DFT results

Compound, Space group, Case, Functional, Remark, Result, measured
Al3B5N5P3, Cm, -, mTASK, -, calculated band-gap energy 1.27 eV, -
Cd4PbTe5, Imm2, "(100) surface, 4.6 Å film", PBEsol, -, E_vac − E_VBM 5.49 eV, -
germanium diselenide, I-42d, -, r²SCAN, -, lattice parameter along the a axis 5.960 angstrom; c-axis lattice parameter 9.530 angstrom, "a = 5.731, c = 9.691 Å (powder X-ray diffraction)"
Ti, P6/mmm, "Rh substituting for Ti (11-fold site), 1 in 36", HISS, -, DOS near EF (about ±0.4 eV) 0.530 states/eV per atom, -
GaAgMg2SeS3, Cm, -, SevenNet-l3i5 (machine-learned potential), -, heat of formation -0.93 eV per atom, -
AlPd6Ba2Sb, R-3m, "(11-20) surface, 10.3 Å film", r²SCAN+SOC, doubtful: the cell's symmetry or starting geometry may have kept it from a lower structure, DOS near EF (about ±0.2 eV) 0.473 states/eV per atom, -
NiPt2Fe, P4/mmm, "cobalt incorporated on the iron sublattice, 1 in 8", r²SCAN, -, DOS near EF (about ±0.4 eV) 0.633 states/eV per atom; spin polarization ratio near the Fermi energy -55.58 %; total spin magnetic moment of the cell 39.63 μB; largest atomic spin magnetic moment 3.496 μB, -
LaMg2Si2, P4/mmm, "neutral native silicon interstitial, 40-atom cell", PBEsol, -, DOS near EF (about ±0.4 eV) 0.350 states/eV per atom, -
Hf2YBa3O9, P-3m1, -, HSE12s, -, G_Hill 82.85 GPa; polycrystalline Young's modulus (Hill) 209.6 GPa; second-order elastic constant C11 253.8 GPa; second-order elastic constant C12 89.49 GPa; second-order elastic constant C13 102.7 GPa; second-order elastic constant C33 239.6 GPa, -
Zn2Ta, P6_3/mmc, "mercury incorporated on the zinc sublattice (6-fold site), 1 in 24", PBEsol, -, DOS near EF (about ±0.4 eV) 0.612 states/eV per atom, -
W2TaS3Se3, Cm, "2D form, 1 layer", r²SCAN, doubtful: it includes the strain energy of another functional's geometry, heat of formation -0.84 eV per atom, -
Al6InSb7, R3m, -, r²SCAN+rVV10+SOC, -, calculated max. energy gap near EF 0.898 eV; calculated HOMO-LUMO energy gap ΔEHL 0.898 eV, -
Mg3Ir2PtIn3, P-62m, "(10-10) surface, 13.2 Å film", TM, -, DOS near EF (about ±0.2 eV) 0.416 states/eV per atom, -
silicon monotelluride, C2, "2D form, 2 layers", rVV10, -, cleavage energy 0.35 J/m2, -
Au4Pt5, I4/mmm, "(110) surface, 12.0 Å film", r²SCAN, -, surface formation energy 1.45 J/m2, -
4H-NbSe2, P-6m2, "Te substituting for Se (site 3 of 4), 1 in 24", rVV10, doubtful: it includes the strain energy of another functional's geometry, substitution energy E_sub 0.76 eV, -